Q: What does r²SCAN+D3(BJ) give for XeF3 (space group P2_1/c, monoclinic)?
A: The volume is 18.3 Å³ per atom.

Q: What does PET-OMat-S (machine-learned potential) give for Au4CuIn5 (space group P3m1, trigonal)?
A: The volume is 23.6 Å³ per atom.

Q: What does PBEsol give for Zr5C4O (space group Immm)?
A: The volume is 12.6 Å³ per atom.

Task: estimate the r²SCAN result for KSbSe2 (space group P4/mbm, tetragonal).
Answer: volume 29.5 Å³ per atom
In experiments on KSbSe2 (P-1), the volume is 30.48 Å³/atom (diffraction).

Task: estimate the SevenNet-0 (machine-learned potential) result for Nb2Co3Cu (space group R-3m) (-2% biaxial strain in the (10-10) plane).
Answer: volume 12.7 Å³ per atom

Q: What does PBEsol give for Cr3Mo3Si2 (space group R-3, rhombohedral) (+2% uniaxial strain along [1-100])?
A: The volume is 13.0 Å³ per atom.

Task: estimate the r²SCAN result for Fe4ZnGaN2 (space group P-6m2, hexagonal).
Answer: volume 10.7 Å³ per atom

Q: What does r²SCAN give for CuGe4Se5 (space group Immm, orthorhombic)?
A: The volume is 20.7 Å³ per atom.

Q: What does r²SCAN give for U3RuRh2Sn3 (space group P-6, hexagonal)?
A: The volume is 21.2 Å³ per atom.

Task: estimate the HSE06 result for Na2InBiI6 (space group R3, rhombohedral).
Answer: volume 42.7 Å³ per atom

Q: What does SevenNet-l3i5 (machine-learned potential) give for Lu2NO (space group R-3m, rhombohedral)?
A: The volume is 13.0 Å³ per atom.

Q: What does SevenNet-0 (machine-learned potential) give for Pb6Mg2TeSSe6 (space group I4mm, tetragonal)?
A: The volume is 28.4 Å³ per atom.

Q: What does PET-OMat-S (machine-learned potential) give for Al4N2AsSb (space group P3m1, trigonal) (at 20 GPa)?
A: The volume is 13.8 Å³ per atom.

Q: What does PBEsol give for K8NaLi3As4 (space group Imm2, orthorhombic)?
A: The volume is 29.6 Å³ per atom.

Task: estimate the r²SCAN result for Al3B3N3P2As (space group P1, triclinic).
Answer: volume 11.9 Å³ per atom

Task: estimate the HSE06 result for LaPd5Al4 (space group P4/mmm, tetragonal).
Answer: volume 15.9 Å³ per atom